Calculated properties

At the MACE-MPA-0 (machine-learned potential) level, the cobalt tin silicide Co2SnSi (space group #44) shows a volume of 15 Å³/atom.

At the MACE-MPA-0 (machine-learned potential) level, HFeSe2 (space group #58) shows a volume of 14 Å³/atom.

At the PET-OMAD-S (machine-learned potential) level, OsSbS (space group #14) shows a volume of 18 Å³/atom.

At the PET-OMat-S (machine-learned potential) level, the zirconium niobium molybdenum nitride ZrNb2MoN4 (space group #156) shows a volume of 11 Å³/atom.

According to DFT (PBEsol), KLaHfTiO6 (space group #216) (at 6 GPa) has a volume of 12 Å³/atom.

In experiments on AuCu (P4/mmm), the volume is 14.39 Å³/atom (diffraction). At the DFT (PBEsol) level, L10 AuCu (space group P4/mmm) shows a volume of 14 Å³/atom.

According to DFT (PBEsol), Sc2AlN3 (space group P-3m1) (+2% uniaxial strain along [1-100]) has a volume of 10 Å³/atom.

According to DFT (PBE), TaNb2WC2 (space group P3m1) (-2% biaxial strain in the (0001) plane) has a volume of 13 Å³/atom.